First-principles data

When trigonal Cu2Pt2Co (space group P-3m1, No. 164) is calculated with DFT (PBEsol), the average volume per atom is 12.9 Å³/atom.
We ran mBJ on orthorhombic Au2BaP4 (space group Fddd, No. 70) (at p = 6 GPa) and found that its calculated band gap is 0.67 eV.
We ran MACE-MPA-0 (machine-learned potential) on orthorhombic GaNdO3 (space group Pnma, No. 62) (+1% isotropic strain within the (001) plane) and found that its E_strain is 1.930 meV/atom and its average in-plane normal stress (+ tensile, − compressive) is 2.543 GPa.
When cubic Ag3PO4 (space group P-43n, No. 218) (uniaxial [001] strain of +1.6%) is calculated with DFT (r2SCAN), the average volume per atom is 13.7 Å³/atom. In the lab, unstrained Ag3PO4 (P-43n) shows a volume of 13.68 Å³/atom (diffraction).
When cubic SrTiO3 (space group Pm-3m) (-2.4% biaxial strain in the (111) plane) is calculated with optB88-vdW, the E_strain is 17.07 meV/atom and the average in-plane normal stress (+ tensile, − compressive) is -9.657 GPa.
We ran PBEsol+DMFT on rhombohedral Ga4NiCo2Ir (space group R-3m, No. 166) and found that its largest persistent d-electron local moment in the paramagnet is 0.435 μB, its largest unscreened (instantaneous) d-shell local moment is 1.417 μB and its QP mass enhancement is 1.632.
We ran DFT (LDA) on tetragonal Pb2Co4MnTi (space group P4/nmm, No. 129) and found that its density of states within about 0.4 eV of the Fermi energy is 0.686 states/eV per atom, its spin polarization near the Fermi level is -2.88 % and its largest on-site spin moment is 3.248 μB.
When orthorhombic NiPtFe3Mn (space group Pmm2, No. 25) (at p = 2.5 GPa) is calculated with DFT (PBEsol) (remark: doubtful), the average volume per atom is 11.5 Å³/atom.
When trigonal NbBaSb2O8 (space group P-3m1, No. 164) (at the lattice parameters of BaNbP2O8) is calculated with DFT (PBEsol), the density of states within about 0.4 eV of the Fermi energy is 0.242 states/eV per atom.
We ran DFT (PBEsol) on orthorhombic CdHf3C (space group Cmcm, No. 63) and found that its density of states within about 0.2 eV of the Fermi energy is 0.594 states/eV per atom.
We ran DFT (r2SCAN) on double perovskite NbLa2LiO6 and found that its distance from lanthanum to the closest atom in its first coordination shell is 2.387 Å and its longest center-to-vertex distance in the La coordination polyhedron is 2.824 Å.
When Ti4AuZn3 (space group P4/mmm) is calculated with DFT (r2SCAN), the average volume per atom is 15.6 Å³/atom.
When gamma-TeO2 (space group P212121) (+2% uniaxial strain along [001]) is calculated with DFT (r2SCAN), the hole effective mass (harmonic mean over directions) is 3.996 m_0, the median energy of optical transitions is 6.885 eV, the E_strain is 0.495 meV/atom and the axial stress under uniaxial loading (tensile positive) is 0.670 GPa.
When monoclinic Sn4H8N2S2 (space group C2/c, No. 15) is calculated with DFT (LDA) (remark: doubtful: it includes the strain energy of another functional's geometry), the formation energy from the elements is 0.12 eV/atom.
We ran MACE-MPA-0 (machine-learned potential) on Ti8CoPd3 (space group P4/mmm) and found that its GH is 51.79 GPa, its modulus of elasticity (Hill average) is 140.3 GPa, its elastic constant C11 is 226.1 GPa, its elastic constant C12 is 112.2 GPa, its elastic constant C13 is 143.2 GPa and its elastic constant C33 is 198.4 GPa.
When cubic MgCl2 (space group Fm-3m, No. 225) is calculated with DFT (r2SCAN) (remark: doubtful: the cell is unstable against strain in DFT), the elastic constant C11 is 150.6 GPa, the elastic constant C12 is 5.39 GPa and the elastic constant C44 is -17.59 GPa.
When tetragonal Zn2CaO3 (space group I-4m2, No. 119) is calculated with MACE-MPA-0 (machine-learned potential), the elastic constant C44 is 32.86 GPa, the Voigt-Reuss-Hill Poisson ratio ν_VRH is 0.377, the polycrystalline longitudinal sound velocity is 5.508 km s⁻¹, the speed of sound (shear waves, polycrystal) is 2.450 km s⁻¹ and the θD from elastic constants is 341.0 K.
When NiAl2 (space group Fm-3m) is calculated with hybrid DFT (HSE06), the average volume per atom is 14.9 Å³/atom.
When C8H4N2 (space group P21/c) is calculated with DFT (LDA) (remark: doubtful: it includes the strain energy of another functional's geometry), the formation energy from the elements is 0.17 eV/atom.
We ran DFT (r2SCAN) on RbCuC2 (space group P4/mmm) and found that its calculated min. direct gap is 2.085 eV.
When cubic perovskite BaMoO3 (space group Pm-3m) is calculated with WC (remark: doubtful: it includes the strain energy of another functional's geometry), the formation energy from the elements is -2.51 eV/atom. Experiment gives it a formation enthalpy of -1234 kJ/mol.
We ran r²SCAN+D3(BJ) on rhombohedral GeI3 (space group R-3, No. 148) (-1.5% isotropic strain within the (10-10) plane) and found that its E_strain is 1.321 meV/atom and its average in-plane normal stress (+ tensile, − compressive) is -0.296 GPa.
We ran DFT (LDA) on monoclinic AlPSe (space group P2_1/m, No. 11) and found that its average volume per atom is 23.7 Å³/atom.
We ran DFT (r2SCAN) on tetragonal FeCs2BrF6 (space group I4/mmm, No. 139) and found that its total magnetic moment per atom is 0.50 μB/atom.